1. CaZrO3 (calcium zirconate) (R-3, rhombohedral), (10-14) surface plane: r2SCAN meta-GGA surface energy 1.08 J/m²
2. K5Na2Mg7H8F13 (P-4m2, tetragonal): TASK theoretical excess of the least direct gap over the band gap in TASK 0.70 eV
3. YSb3Se6 (P21/m, monoclinic): TASK theoretical excess of the least direct gap over the band gap in TASK 0.00 eV
4. Be3WN4 (P-43m, cubic): HSE06 hybrid DFT net moment 0.00 μB per atom
5. MgMo2O7 (C2/c): r2SCAN+U energy of formation -2.15 eV per atom
6. Hf6O2N (P-31m, trigonal): r2SCAN meta-GGA volume 15.3 Å³ per atom
7. In2WN4 (Fd-3m): HSE06 hybrid DFT theoretical band gap 2.65 eV
8. Ca2Zn3Al5 (Ibam, orthorhombic): r2SCAN meta-GGA energy of formation -0.31 eV per atom
9. AlTi6N4 (P63/mmc, hexagonal): r2SCAN meta-GGA energy of formation -1.54 eV per atom
10. CdIn (R-3m, rhombohedral): r2SCAN+rVV10 volume 23.6 Å³ per atom
11. Mg3AlN3 (R3m): r2SCAN with the gap of HSE06, with independent particles film's extinction coefficient k at 193 nm 1.09, film's refractive index n at 193 nm 2.36
12. MgNi3B2 (P6222): r2SCAN meta-GGA volume 9.8 Å³ per atom
13. MgCN2 (magnesium cyanamide) (R-3m, rhombohedral): r2SCAN meta-GGA net moment 0.00 μB per atom
14. TmCuZnS3 (R3m, rhombohedral), temperature: 300: Boltzmann equation in r2SCAN+rVV10 mean lattice thermal conductivity in r2SCAN with dispersion forces at 300 K 8 W/(m K), lattice thermal conductivity in its worst direction at 300 K by the Boltzmann equation in r2SCAN 6.26 W/(m K), ratio of the best direction's lattice thermal conductivity to the worst's at 300 K by the Boltzmann equation in r2SCAN 1.42, mean width of the phonons, as a share of their frequency, at 300 K by the Boltzmann equation in r2SCAN 2.18 %, share of the lattice thermal conductivity that is tunnelling between modes at 300 K by the Boltzmann equation in r2SCAN 1.94 %
15. AgCrP2S6 (P312): r2SCAN meta-GGA volume 20.4 Å³ per atom [experimental value: AgCrP2S6 (P2/c): volume 20.32 Å³/atom (diffraction)]
16. Cu3WSbTe3 (R3m, rhombohedral), temperature: 900, bands: hse06, carriers: electrons, doping: 19: perturbation theory (r2SCAN) electronic permittivity, as AMSET was given it 10.6
17. SrPt4As6 (R-3), temperature: 300: r2SCAN meta-GGA lattice thermal conductivity in its best direction at 300 K by the Boltzmann equation in r2SCAN 14.30 W/(m K), mean lattice thermal conductivity with one isotope of each element at 300 K by the Boltzmann equation in r2SCAN 11.77 W/(m K), share of the heat-carrying phonons' scattering that is by four-phonon collisions at 300 K by the Boltzmann equation in r2SCAN 3.2 %, free path beyond which half of the heat is carried at 300 K by the Boltzmann equation in r2SCAN 90.3 nm, lattice thermal conductivity along a at 300 K by the Boltzmann equation in r2SCAN 10.44 W/(m K), lattice thermal conductivity along b at 300 K by the Boltzmann equation in r2SCAN 10.44 W/(m K)
18. CuAl2-type Ta2Ni: r2SCAN meta-GGA mean linear thermal expansion at 300 K in the full quasi-harmonic approximation by r2SCAN 6.4 10⁻⁶/K, share of the positive part of the expansion at 300 K that modes with a negative Grüneisen parameter cancel, by r2SCAN 0.00 %, thermal stress on silicon for each kelvin (from the expansion by r2SCAN) 1.36 MPa/K
19. NaSr3CBr3 (I4132, cubic): r2SCAN meta-GGA density 3.99 g/cm³, energy above competing phases 101 meV/atom, cohesive energy 3.57 eV/atom
20. antiperovskite Sc3InN (Pm-3m): anisotropic Eliashberg theory in r2SCAN superconducting temperature by anisotropic Eliashberg theory in r2SCAN, with any correction for spin-orbit coupling 0.0 K
21. RbNb3Se3 (P21/m, monoclinic), wavelength: 633, thickness: 10: r2SCAN meta-GGA least plasma energy over polarisations 0.45 eV, ratio of the second-greatest to the greatest of the three principal plasma energies 0.18, width of the clear window above the lowest plasmon 0.00 eV, reflectance at 633 nm 28 %, plasmonic quality −ε1/ε2 at 633 nm 0.00, lightness L* 66
22. LiFe2Ru6Al3 (Immm, orthorhombic): r2SCAN meta-GGA energy of formation -0.29 eV per atom
23. Mn3CrO4 (Cmmm, orthorhombic): r2SCAN+U net moment 0.00 μB per atom
24. LaRh3O6 (Cmcm): r2SCAN meta-GGA lattice thermal conductivity in its best direction at 300 K by the Boltzmann equation in r2SCAN 35.13 W/(m K)